| compound | symmetry | functional | volume [Å^3/atom] | experiment |
|---|---|---|---|---|
| orthorhombic Mg2CdZn2Se5 (magnesium cadmium zinc selenide) | Imm2 | r2SCAN+rVV10 | 25.0 | - |
| Cu2SiTe3 | Cc | HSE06 hybrid DFT | 26.3 | - |
| rhombohedral CdGa10O16 (cadmium gallium oxide) | R3m | r2SCAN meta-GGA | 10.7 | - |
| hexagonal Sc-Zr-Pt compound ScZrPt6 | P6_3/mmc | r2SCAN meta-GGA | 16.1 | - |
| monoclinic CoRhS4 (cobalt rhodium sulfide) | P2_1/c | r2SCAN meta-GGA | 15.0 | - |
| orthorhombic BaCdO2 (barium cadmium oxide) | Pnma | r2SCANh | 16.8 | volume 16.86 Å³/atom (diffraction) |
| tetragonal Ca2Sc2Pb2O (calcium scandium lead oxide) | I4/mmm | r2SCAN meta-GGA | 23.5 | - |
| scheelite-type potassium pertechnetate | - | r2SCAN meta-GGA | 16.8 | volume 16.99 Å³/atom (diffraction) |
| orthorhombic Ca3AlSb3 (calcium aluminum antimonide) | Pnma | r2SCAN meta-GGA | 29.7 | - |
| CsSrHg4 | P6/mmm | r2SCAN meta-GGA | 34.8 | - |
| orthorhombic CuInSnSe4 (copper indium tin selenide) | Imma | r2SCAN meta-GGA | 24.2 | - |
| monoclinic Ag-Au-In compound Ag2Au9In | C2/m | r2SCAN meta-GGA | 17.8 | - |
| orthorhombic V5SiC2 | Immm | r2SCAN meta-GGA | 11.1 | - |
| Al4V2O9 | P-3c1 | r2SCAN+U | 9.1 | - |
| cubic Ti-W compound TiW | Fd-3m | r2SCAN meta-GGA | 16.1 | - |
| tetragonal Hf-Pd-Hg compound Hf2Pd9Hg | P4/mmm | r2SCAN meta-GGA | 15.9 | - |
| tetragonal La-Al compound La3Al2 | P4_2/mnm | r2SCAN meta-GGA | 30.1 | - |
| RuBe2 | P63/mmc | r2SCAN meta-GGA | 9.5 | - |
| monoclinic Fe8Co2Si (iron cobalt silicide) | C2/m | r2SCAN meta-GGA | 11.4 | - |
| orthorhombic ordered Mg0.2Zn0.8O | Cmc2_1 | r2SCANh | 11.7 | - |
| langasite-type BNGS | - | r2SCANh | 14.2 | - |
| CsCl-type MnHg | Pm-3m | r2SCAN meta-GGA | 18.2 | volume 18.38 Å³/atom (diffraction) |
| trigonal Tc-Fe compound TcFe5 | P-3m1 | r2SCAN meta-GGA | 12.2 | - |
| monoclinic Nb2Se (niobium selenide) | C2/m | r2SCAN+rVV10 | 18.6 | volume 18.51 Å³/atom (diffraction) |
| triclinic Cu11O2(AsO4)6 | P-1 | r2SCAN+U | 11.4 | - |
| monoclinic PbNd2Si2Se8 | C2/c | r2SCAN+rVV10 | 26.7 | - |
| orthorhombic lithium tantalate (LiTaO3) | Pnma | r2SCAN meta-GGA | 10.1 | LiTaO3 (R3c): volume 10.56 Å³/atom (diffraction) |
| rhombohedral Ca3CoIrO6 (calcium cobalt iridium oxide) | R-3c | r2SCAN meta-GGA | 11.9 | - |
| monoclinic SrPt2As2 (strontium platinum arsenide) | P2_1/c | r2SCAN+rVV10 | 19.7 | - |
| LiNbO3-type zinc metatitanate | - | r2SCAN meta-GGA | 10.3 | - |
| monoclinic ScHf5N5 (scandium hafnium nitride) | C2/m | r2SCAN meta-GGA | 12.6 | - |
| cubic Zr3Zn2O (zirconium zinc oxide) | P4_132 | r2SCAN meta-GGA | 16.2 | - |